DFT results

r2SCAN, from the optical spectrum predicts that rhombohedral C1 N1 Ti2 (space group R-3m, rhombohedral) has an intraband plasma frequency of 6.32 eV.
the Boltzmann equation for a metal (r2SCAN, scaled by Ziman's formula, with PBEsol's spin-orbit correction) gives monoclinic Bi5 Sc6 Te1 (space group C2/m, monoclinic) an electrical resistivity due to phonon scattering at 77 K in the Ziman approximation, using r2SCAN with any correction for spin-orbit interaction of 3.93 μΩ-cm.
r2SCAN meta-GGA predicts that tetragonal ordered CuIn0.5Al0.5S2 (space group I-4, tetragonal) has an average volume per atom of 20 Å³/atom.
r2SCAN meta-GGA gives tetragonal Ag3 Cu1 S2 (space group I41/a, tetragonal) a shear modulus G of 10 GPa and a tensile modulus of 28 GPa.
r2SCAN meta-GGA gives tetragonal Dy1 Mn2 Si2 (space group I4/mmm, tetragonal) a formation energy of -0.6 eV per atom.
Ziman's formula (on r2SCAN's electron-phonon coupling, with PBEsol's spin-orbit correction) predicts that orthorhombic In3 Nb12 Ta1 (space group Pmmm, orthorhombic) has a relative temperature coefficient of the electron-phonon resistivity, d(ln ρ)/dT, at 300 K of 0.353 % per K.
r2SCAN meta-GGA predicts that the (1 1 0) facet of orthorhombic Ba1 Cu2 Se2 (space group Pnma, orthorhombic) has a surface formation energy of 0.6 J m⁻².
r2SCAN meta-GGA gives the (0 1 0) facet of orthorhombic Al3 La5 Ni2 (space group Cmcm, orthorhombic) (spin polarization neglected) a surface formation energy of 0.9 J m⁻².
Boltzmann equation in r2SCAN, with Si's mass set to 65.4 gives chalcopyrite ZnSiAs2 (space group I-42d, tetragonal) (temperature: 300, grain: 20, mass of: Si, mass: 65.4) a directionally averaged κ_L at 300 K from the r2SCAN phonon BTE with one element's mass altered of 21.89 W/m·K, a phonon thermal conductivity κ_ph in the highest-κ direction at 300 K, from the Boltzmann equation with r2SCAN and a modified mass for one element of 21.93 W/m·K, a lattice thermal conductivity along the least conductive direction at 300 K (BTE, r2SCAN, one element's atomic mass modified) of 21.81 W/m·K, a ratio of κ_ph along the most conductive direction to that along the least conductive at 300 K with one element assigned a different mass (Boltzmann transport, r²SCAN meta-GGA) of 1.01, an orientationally averaged lattice thermal conductivity κ_l at 300 K with monoisotopic elements and mass substitution on one species (Peierls–Boltzmann equation, r2SCAN) of 22.42 W/m·K and a mean phonon Γ/ω at 300 K (r2SCAN BTE, atomic mass of one species altered) of 0.55 %.
r2SCAN meta-GGA gives ZnGa2GeN4 (space group Pmn21) an average volume per atom of 11 Å³/atom.
r2SCAN meta-GGA gives Pb7Zr3O20 (space group Cmmm) a net magnetic moment μ of 0.0 μB/atom.
HSEsol predicts that Zn2AlO2N (space group Cmc21) has a calculated bandgap energy of 3.3 eV.
DFT (PBEsol) predicts that the (1 1 -1) facet of monoclinic Hf6 N5 (space group C2/m, monoclinic) has a surface formation energy of 2.4 J m⁻².
r2SCANh, of the electrons alone, at long wavelengths gives chalcopyrite BeSiAs2 (space group I-42d) a linear birefringence of 0.016 and an optical index n of 3.025.
Boltzmann equation in r2SCAN predicts that orthorhombic Ca2 O3 Zn1 (space group Cmc21, orthorhombic) has an off-diagonal fraction κ_OD/κ_L at 300 K (BTE, r2SCAN) of 3.17 %, a r2SCAN Boltzmann-transport lattice thermal conductivity anisotropy (highest/lowest direction) at 300 K of 2.27, a lattice thermal conductivity along the least conductive direction at 300 K (BTE, r2SCAN) of 7.82 W/m·K, a mean relative spectral width of the phonon modes at 300 K from Boltzmann transport theory at the r²SCAN level of 2.07 % and an average κ_L (r2SCAN, 300 K) of 11.5 W/m·K.
AMSET without the carriers' screening of phonons (r2SCAN's bands fitted to HSE06's, with spin-orbit coupling) gives rhombohedral Bi2 S2 Se1 (space group R-3m, rhombohedral) a fraction of electron scattering due to polar phonons in the pure crystal at 600 K of 96 %, an n-type power factor anisotropy at 600 K (AMSET, best-axis peak over worst-axis value at the same doping) of 72.9, an AMSET power factor at 600 K and optimal electron doping along the most favourable axis of 6.8 μW/(cm K²), an electrical conductivity at an electron concentration of 10¹⁹ cm⁻³ and 600 K (AMSET) of 75 S/cm and an AMSET-calculated mobility at 600 K for an electron concentration of 10¹⁹ cm⁻³ of 47 cm²/(V s).
r2SCAN meta-GGA predicts that the (010) surface of Sc7Rh2Se2 (space group Imm2) has a surface formation energy of 1.0 J m⁻².
HSE06+D3 predicts that trigonal Bi2 Pb2 Se5 (space group P-3m1, trigonal) has an ω_max(Γ) in HSE06 without LO-TO splitting of 183 cm-1, a HSE06 intensity of the strongest IR band as a share of the total IR intensity of 76 %, a maximum IR mode intensity calculated with HSE06 of 3785 km/mol per formula unit, a total IR intensity per unit volume (HSE06) of 20.17 km/mol per Å³ and a HSE06 frequency of the most intense IR mode of 74 cm-1.
r2SCAN meta-GGA predicts that tetragonal Ge1 Li2 O4 Sr1 (space group I-42m, tetragonal) has a formation energy of -2.4 eV per atom.
In experiments on SrGeO3 (Pm-3m), the smallest direct gap is 3.5 eV (cubic perovskite). In experiments on SrGeO3 (triclinic, P-1), the density is 4.47 g/cm³ (direct density measurement). PBE0 gives perovskite SrGeO3 a calculated smallest direct gap of 3.52 eV, a crystal density of 6.32 g/cc and an energy relative to competing phases of 120 meV/atom.
Measurements on Mg2Ge (Fm-3m) find a thermal conductivity of 13 W/(m K) (298 K, undoped) and a thermal conductivity of 6.6 W/(m K) (antifluorite, lattice part). r2SCAN meta-GGA predicts that antifluorite Mg2Ge has a lattice thermal conductivity κ_a at 300 K from r2SCAN BTE calculations of 10.11 W/m·K, a lattice thermal conductivity along the b axis at 300 K (BTE, r2SCAN) of 10.11 W/m·K, a κ_L,c(300 K) from DFT (r2SCAN) + phonon BTE of 10.11 W/m·K, a phonon mean free path at 50% cumulative lattice thermal conductivity at 300 K (BTE, r2SCAN) of 14.6 nm, an isotopically pure average lattice thermal conductivity at 300 K (r2SCAN, BTE) of 10.84 W/m·K and a 4ph scattering rate Γ_4ph normalised by the total rate for heat-carrying modes at 300 K (BTE with r2SCAN force constants) of 7.9 %.
r2SCAN meta-GGA predicts that the (1 1 1) facet of A15 V3Sb has a work function Φ of 4.0 eV.
derived from AMSET without the carriers' screening of phonons (r2SCAN's bands fitted to HSE06's, with spin-orbit coupling), and from the phonons' Boltzmann equation (r2SCAN+rVV10) predicts that Ga4GeSb2S (space group I-42m) has a figure of merit zT at 600 K and optimal hole doping, with κ_l scaled from its 300 K value of 0.373.
r2SCAN+rVV10 predicts that cubic As1 Pd1 Se1 (space group P213, cubic) has a shear modulus G of 41 GPa and a tensile modulus of 108 GPa.
r2SCAN meta-GGA gives the (0 1 0) facet of orthorhombic Co2 Ga3 Sr1 (space group Cmcm, orthorhombic) a surface formation energy of 1.3 J m⁻².
HSE06 hybrid DFT gives triclinic Au1 F5 Mg1 (space group P-1, triclinic) a calculated bandgap energy of 4.5 eV.
PBEsol, from the optical spectrum gives trigonal C3 Ta2 Zr1 (space group P-3m1, trigonal) (wavelength: 633, thickness: 10) an intraband plasma frequency of 6.27 eV.
In the lab, the (110) surface of AlSb (F-43m) shows an ionisation energy of 5.22 eV (single crystal, (110) face, 2e+17 carriers per cm³, 300 K, p-type, photoemission threshold). r2SCAN+rVV10 predicts that the (1 1 0) facet of B3 AlSb has an E_vac − E_VBM of 5.1 eV.
r2SCAN+rVV10 gives the (10-17) facet of rhombohedral As2 S2 Se1 (space group R-3m, rhombohedral) (remark: perhaps lowered by a distortion) a surface formation energy of 0.2 J m⁻².
r2SCAN, static, by perturbation theory predicts that cubic As4 Si3 (space group P-43m, cubic) has a static SHG d_max (parallel polarizations) of 213.48 pm/V and a powder-averaged static SHG coefficient of 156.25 pm/V.
Boltzmann equation in r2SCAN+rVV10 gives BaCaMgP2 (space group Cmc21) an off-diagonal fraction κ_OD/κ_L at 300 K (BTE, r2SCAN) of 4.11 %, a r2SCAN Boltzmann-transport lattice thermal conductivity anisotropy (highest/lowest direction) at 300 K of 1.78, a lattice thermal conductivity along the least conductive direction at 300 K (BTE, r2SCAN) of 2.15 W/m·K, a mean relative spectral width of the phonon modes at 300 K from Boltzmann transport theory at the r²SCAN level of 1.57 % and a r²SCAN+rVV10 κ_l,avg at T = 300 K of 2.89 W/m·K.
phonons at Γ and the response to a field (r2SCAN) predicts that tetragonal Be1 Cu2 Sn1 Te4 (space group I-4, tetragonal) has an ε_s (AMSET input) of 15.0 and an effective polar optical phonon energy of 23 meV.